Simulation summary

Crystal, Space group, Case, Method, Remark, Result, observed
monoclinic FeCo4, "C2/m, no. 12", +1% uniaxial strain along [100], MEAM (force field), -, average volume per atom 11 Å³ per atom, -
NbN, Fm-3m, on the lattice of ZrN, DFT (PBE), -, bulk modulus 177 GPa, "unstrained NbN (Fm-3m): bulk modulus 292 GPa (single crystal, from measured single-crystal elastic constants)"
hexagonal cesium magnesium chloride, -, +1% biaxial strain in the (0001) plane, DFT (PBE), without LO-TO splitting, highest-frequency Γ mode without LO–TO splitting 361 cm-1, -
Bi2SeTe2, -, two-dimensional (2D) nanosheet, DFT-LDA, -, computed VBM–CBM gap 0.9 eV, -
MnFe2PdNi8, Pmmm, -, WC, -, magnetization M 1.2 μB/atom, -
tetragonal HfSnSi2O8, "I-4m2, no. 119", -, r2SCAN0, -, computed E_g^dir 5.487 eV, -
BCT-zinc oxide, -, -0.5% biaxial strain in the (001) plane, HSE06@PBE, -, computed E_g^dir 2.502 eV, "unstrained ZnO (wurtzite, P63mc): band gap 3.4 eV (300 K)"
tetragonal LiBe2CdGe, "P4/nmm, no. 129", -, DFT (PBEsol), doubtful, N(E) within ~0.2 eV of E_F 0.343 states/eV per atom, -